DFT results

| compound | space group | functional | remark | result | experimental value |
|---|---|---|---|---|---|
| rock salt europous oxide | - | PBE | - | average band velocity magnitude at EF 1.364 10⁵ m/s; max. atomic spin moment ms 6.572 μB | ordered moment 6.9 μB (rock salt, for Eu) |
| Ti2SeS | Imm2 | rev-vdW-DF2 | doubtful | average band velocity magnitude at EF 2.497 10⁵ m/s | - |
| MnSe | Fm-3m | LDA | - | average band velocity magnitude at EF 5.418 10⁵ m/s; DOS spin polarization near EF -35.07 %; max. atomic spin moment ms 3.526 μB | - |
| L12-ordered CuAu3 | - | r2SCAN | - | average band velocity magnitude at EF 9.680 10⁵ m/s | - |
| InGaNSb | P3m1 | PBE+D4 | doubtful | average band velocity magnitude at EF 3.890 10⁵ m/s | - |
| L10 NiCu | - | LDA | - | average band velocity magnitude at EF 3.061 10⁵ m/s | - |
| AISe | P3m1 | PBE+D3(BJ) | doubtful | average band velocity magnitude at EF 2.548 10⁵ m/s | - |
| rock salt terbium(III) nitride | - | WC | - | average band velocity magnitude at EF 0.753 10⁵ m/s; max. atomic spin moment ms 5.994 μB | ordered moment 7 μB (powder, for Tb, neutron diffraction) |
| Cu3Ni | Pm-3m | PBE | doubtful | average band velocity magnitude at EF 4.764 10⁵ m/s | - |
| hexagonal close-packed rhenium | - | PBEsol | doubtful | average band velocity magnitude at EF 5.164 10⁵ m/s | - |
| CoAl3 | Pm-3m | PBEsol | doubtful | average band velocity magnitude at EF 5.525 10⁵ m/s | - |
| hcp Co | P63/mmc | PBEsol | doubtful | average band velocity magnitude at EF 3.478 10⁵ m/s | - |